Calculated properties

With r2SCAN meta-GGA, we obtain for Ga₂O₃ (space group No. 160) (-1.5% isotropic strain within the (0001) plane) a strain normal to the (0001) plane of 0.932 %.
Calculations on Sc₃SbBi₂ (space group No. 164) with HSE06 hybrid DFT (remark: without LO-TO splitting) yield a top optical phonon of 236 cm-1.
With AFQMC, we obtain for GaAlN₂ (space group No. 156) (superlattice with a 1 + 1 repeat) a cohesive energy of 5.221 eV/atom.
With DD-r²SCANH, we obtain for YRbS₂ (space group No. 194) a computed band gap of 4.0 eV. Experiment gives YRbS2 (R-3m) a band gap of 4.04 eV (doped, band edge in photoluminescence excitation).
With r2SCAN meta-GGA, we obtain for CaZnSi (space group P4/nmm) a volume of 20 Å³/atom.
With r2SCAN meta-GGA, we obtain for KGeAs (space group No. 186) a hole mass (harmonic mean over directions) of 0.322 m_e.
With r2SCAN meta-GGA, we obtain for BaS₂ (space group No. 140) (+1.5% isotropic strain within the (001) plane) a volume of 28 Å³/atom. Experimentally, unstrained BaS2 (C2/c) has a volume of 29.04 Å³/atom (diffraction).
Calculations on PdCo₃GeSi₃ (space group No. 146) with HSE06 hybrid DFT yield a density of states within about 0.2 eV of the Fermi level of 0.315 states/eV per atom.
With r²SCAN+SOC, we obtain for TaTi₂GeSi₅ (space group No. 5) an energy of formation of -0.5 eV/atom.
With DFT-LDA, we obtain for SnAlMg₂ (space group No. 139) an energy of formation of -0.1 eV/atom.
With PET-MAD-S 1.6 (machine-learned potential), we obtain for TaNi5 (space group F-43m) (remark: without LO-TO splitting) a top optical phonon of 455 cm-1.
Calculations on CuNiNb (space group No. 107) with HSE06 hybrid DFT yield a lowest optical phonon at the zone centre (negative if imaginary) of 153.6 cm⁻¹.
With r2SCAN meta-GGA, we obtain for SrMg2H6 (space group P4/mmm) (remark: doubtful: two programs disagree under PBEsol) a birefringence (extraordinary less ordinary index) of -0.093.
Calculations on CsY2TlSe4 (space group P-6m2) (+1% uniaxial strain along [0001]) with HSE06 hybrid DFT yield a computed band gap of 2.4 eV.
With DFT-LDA, we obtain for AgTi₂ZrN (space group No. 123) (+2% [110] uniaxial strain, lateral dimensions fixed) a computed band gap of 0.0 eV.
With r2SCAN meta-GGA, we obtain for AlRu₂Nb (space group No. 225) (+0.5% isotropic strain within the (001) plane) (remark: without LO-TO splitting) a top optical phonon of 307 cm-1.
With PBEsol+D4, we obtain for MgNa₂SiSe₄ (space group No. 121) (lattice fixed to that of Na₂CdSiSe₄) a static permittivity of 13.
Calculations on CaYPt2 (space group C2) with DFT (PBEsol) yield a volume of 22 Å³/atom.
With GAM, we obtain for Al5P2AsSb2 (space group I-4m2) an elastic Debye temperature of 384.4 K.
Calculations on NiRhSc₂ (space group No. 123) (lattice fixed to that of Sc₂RhPd) with DFT (PBEsol) yield a density of states within about 0.2 eV of the Fermi level of 0.516 states/eV per atom and a mean Fermi velocity of 5.020 10⁵ m/s.
With MACE-MPA-0 (machine-learned potential), we obtain for NiCoGe₄ (space group No. 166) (under 7.5 GPa) a lowest optical phonon at the zone centre (negative if imaginary) of 72.31 cm⁻¹.
Calculations on AsSeI (space group No. 11) with DFT-LDA (remark: without LO-TO splitting) yield a top optical phonon of 246 cm-1.
With OFR2, we obtain for AlRhWNb (space group No. 99) a volume of 15 Å³/atom.
With DFT (PBEsol), we obtain for TaLu₂LiO₆ (space group No. 14) (remark: without LO-TO splitting) a top optical phonon of 742 cm-1.
With DFT (PBEsol), we obtain for TaAg₃Te₄ (space group No. 215) a mean electron mass of 1.01 m_e.
With v2-sregTM, we obtain for SnZnSeO₆ (space group No. 149) a mean electron mass of 0.24 m_e.
Calculations on L12 GaPt₃ (space group No. 221) with r2SCAN meta-GGA (remark: without LO-TO splitting) yield a top optical phonon of 194 cm-1.
With DFT (PBEsol), we obtain for Fe5Si (space group Cmmm) (remark: doubtful: it relaxed to a cell whose proportions differ from the given one's by over 8%; without LO-TO splitting) a top optical phonon of 356 cm-1.
With MACE-MPA-0 (machine-learned potential), we obtain for Y3Pt2CuAl3 (space group P-62m) an elastic constant C44 of 64.24 GPa, a Poisson's ratio (Hill average) of 0.306, a longitudinal speed of sound in a polycrystal of 4.482 km/s, a transverse speed of sound in a polycrystal of 2.370 km/s and an elastic Debye temperature of 290.9 K.
With HSE06 hybrid DFT, we obtain for Pt2Mo-type Ni₂Mo (space group No. 71) a density of states within about 0.2 eV of the Fermi level of 0.462 states/eV per atom and a mean Fermi velocity of 5.839 10⁵ m/s.
With DFT (PBEsol), we obtain for NiRh₅ (space group No. 123) (under 4 GPa) a lowest optical phonon at the zone centre (negative if imaginary) of 103.7 cm⁻¹.
Calculations on AlIn₄NSb₄ (space group No. 160) with rMS-RPBEl (remark: doubtful: it includes the strain energy of another functional's geometry) yield an energy of formation of 0.2 eV/atom.